Calculated properties

1. Hf2Nb3MoN6 in Amm2: HSE06 hybrid DFT calculated band gap 0.00 eV
2. Co8Ga in I4/mmm, (001) face, 7.0 Å film: r2SCAN meta-GGA calculated band gap 0.00 eV
3. TaVMo2O11 in R3m, two-dimensional (2D) nanosheet, 2 layers: HSE06+D3 calculated band gap 2.04 eV
4. HfZrGa2 in I-4m2, (001) face, 10.1 Å film: DFT (PBEsol) calculated band gap 0.00 eV
5. NiAs-type magnesium telluride in P63/mmc, (11-20) face, 10.5 Å film: HSE06 hybrid DFT calculated band gap 1.83 eV; vs measured: bulk MgTe (F-43m): band gap = 3.5 eV (quoted in the Experimental column of Table 1)
6. SrHN in Cmcm, (010) face, 12.6 Å film: HSE06 hybrid DFT calculated band gap 1.65 eV
7. AlBN2 in R3m, (11-20) face, 7.1 Å film: sX-LDA calculated band gap 3.02 eV
8. Ti4GaC2S in P-6m2, (11-20) surface, 6.2 Å film: HSE06 hybrid DFT calculated band gap 0.00 eV
9. MoPd5 in Cmmm, (010) surface, 11.6 Å film: DFT (PBEsol) calculated band gap 0.00 eV
10. Ti6RuCu5 in Cmm2: DFT-LDA calculated band gap 0.00 eV
11. La6NO5 in C2/m, (010) face, 16.3 Å film: HSEsol calculated band gap 0.00 eV
12. YPt2Ge in Pnma: HSE06 hybrid DFT calculated band gap 0.00 eV
13. 2H-copper aluminum oxide, (10-10) face, 12.3 Å film: N12-SX calculated band gap 2.91 eV
14. Sr2Pd2Ga in Immm, (100) surface, 8.6 Å film: r2SCAN meta-GGA calculated band gap 0.00 eV
15. ST12 germanium, (100) face, 11.9 Å film, hydrogen-capped: optB88-vdW calculated band gap 1.06 eV
16. AgNCS in P21/m: HSE06+D3 calculated band gap 3.19 eV; vs measured: AgNCS (C2/c): band gap = 3.4 eV (powder, nanostructure, diffuse reflectance)
17. germanium carbide in P2/m, two-dimensional (2D) nanosheet, 3 layers: HSE06+D3(BJ) calculated band gap 0.40 eV
18. CaZn2Al2 in I4/mmm: HSE06 hybrid DFT calculated band gap 0.00 eV
19. RhNbSe2Te2 in Pm: HSE06+D3(BJ) calculated band gap 0.00 eV
20. LaScZn2 in P4/mmm, (110) face, 7.3 Å film: HSE12s calculated band gap 0.00 eV
21. Y4Sc2O9 in P21/c: HSE06 hybrid DFT calculated band gap 5.22 eV
22. Ba4AsBr5 in Immm, (100) face, 9.7 Å film: HSE03 calculated band gap 1.53 eV
23. Sc3PtZn3Si2 in P-62m: DFT (PBEsol) calculated band gap 0.00 eV
24. Pt5Zn2Al in Pbam, (100) face, 13.5 Å film: HSE06 hybrid DFT calculated band gap 0.00 eV